Task: estimate the r²SCAN result for ordered InTe0.5S0.5 in Ima2 (+1.2% biaxial strain in the (001) plane).
Answer: average volume per atom 30.3 A^3/atom

Task: estimate the GGA-PBEsol result for Ti2WSi3C6 in P3m1 (on the lattice of Hf2WSi3C6).
Answer: near-Fermi-level density of states (DOS, window half-width ≈ 0.4 eV) 0.261 states/eV per atom

Experimentally, WAlO4 (C2/m) has a volume of 9.78 Å³/atom (diffraction).
Q: What does r²SCAN give for tungsten aluminum oxide (WAlO4) in I41/a?
A: The average volume per atom is 10.1 A^3/atom.

Task: estimate the HSE03 result for vanadium ruthenium iridium silicide (VRuIrSi3) in Pmm2.
Answer: theoretical Eg 0.00 eV

Q: What does r²SCAN+D3(BJ)+SOC give for ordered ZnSiP1.5As0.5 in C2 (remark: doubtful: it includes the strain energy of another functional's geometry)?
A: The ΔEf is -0.36 eV per atom.

Task: estimate the TPSS result for the Ta-Ag compound Ta5Ag3 in C2/m.
Answer: near-Fermi-level density of states (DOS, window half-width ≈ 0.2 eV) 0.856 states/eV per atom

Q: What does r²SCAN give for the Y-Au-Cu compound Y2AuCu in Fm-3m?
A: The ΔEf is -0.60 eV per atom.

Q: What does DD-r²SCANH give for sulvanite-type copper tantalum sulfide?
A: The theoretical minimum direct energy gap is 3.639 eV.

Task: estimate the r²SCAN result for Ti3GeO in Pm-3m (on the lattice of Ti3PbO).
Answer: compression modulus 78 GPa

Task: estimate the rVV10 result for C20H14F4O4 in P-1 (at 0.5 GPa) (remark: without LO-TO splitting).
Answer: highest optical phonon frequency at Γ 3172 cm^-1

Task: estimate the MACE-MPA-0 (machine-learned potential) result for NaBaPbNbO6 in F-43m.
Answer: ΔEf -2.19 eV per atom

Q: What does r²SCAN give for the Rh-Ni-Cu-Al compound RhNi3Cu3Al in R3m?
A: The average volume per atom is 11.6 A^3/atom.